{"compound": "Cd4HgSe5", "space_group": "I-4, No. 82", "method": "DFT (PBEsol)", "remark": "without LO-TO splitting", "highest Γ-point phonon frequency [1/cm]": 190}
{"compound": "SnSi4C5", "space_group": "R3m, No. 160", "method": "HISS", "theoretical electronic band gap [eV]": 1.64}
{"compound": "Cu3Au-type VPt3", "system": "+1.5% uniaxial strain parallel to [001]", "method": "HISS", "volume per atom [Å³/atom]": 14.9, "measured": "unstrained VPt3 (Pm-3m): volume = 14.59 Å³/atom (diffraction)"}
{"compound": "InSnSb", "space_group": "P6_3mc, No. 186", "system": "-1.2% uniaxial strain parallel to [0001]", "method": "hybrid DFT (HSE06)", "remark": "doubtful", "density of states N(E) averaged over approximately EF ± 0.2 eV [states/eV per atom]": 0.346}
{"compound": "Ti2Zr4N3", "space_group": "Cm, No. 8", "system": "at the lattice parameters of Ti2Nb4N3", "method": "DFT (r2SCAN)", "mean distance to the closest neighbouring atom [angstrom]": 2.090, "⟨d⟩ from the Zr site to its 3 NNs [angstrom]": 2.187}
{"compound": "1T-VS2", "method": "r²SCAN+D3(BJ)", "density of states N(E) averaged over approximately EF ± 0.2 eV [states/eV per atom]": 0.329, "mean magnitude of the group velocity on the Fermi surface [10⁵ m/s]": 1.528, "spin polarization P close to the Fermi level [%]": 67.86, "maximum local spin moment [Bohr magnetons]": 1.089}
{"compound": "L11 PtCu", "space_group": "R-3m, No. 166", "system": "(11-20) biaxial strain, ε = +1.5%", "method": "HSE03", "density of states N(E) averaged over approximately EF ± 0.2 eV [states/eV per atom]": 0.323, "mean magnitude of the group velocity on the Fermi surface [10⁵ m/s]": 10.04, "strain energy [meV/atom]": 7.043, "mean in-plane stress σ∥ (positive = tensile) [GPa]": 5.380}
{"compound": "BaPd2Ga", "space_group": "R-3m", "method": "DFT (r2SCAN)", "phonon contribution to the basal-plane electrical resistivity at room temperature [uOhm cm]": 18.68, "300 K lattice-scattering resistivity along c [uOhm cm]": 117.0, "total EPC strength λ": 0.499, "electron mean free path λ (300 K) [nm]": 5.743}
{"compound": "Na2HgSiS3Te", "space_group": "Cm, No. 8", "system": "at the lattice parameters of Ag2HgSiS3Te", "method": "hybrid DFT (HSE06)", "mean distance to the closest neighbouring atom [angstrom]": 2.330, "⟨d⟩ from the Na site to its 4 NNs [angstrom]": 2.682}
{"compound": "Cd3S2Se", "space_group": "R3m", "method": "Stillinger-Weber (force field)", "volume per atom [Å³/atom]": 25.8}
{"compound": "TiNbSi", "space_group": "P4/nmm, No. 129", "method": "PET-OMat-S (machine-learned potential)", "volume per atom [Å³/atom]": 16.7}
{"compound": "BiSbAlS4Br", "space_group": "Cm, No. 8", "system": "(001) biaxial strain, ε = -0.8%", "method": "DFT-LDA", "volume per atom [Å³/atom]": 22.1}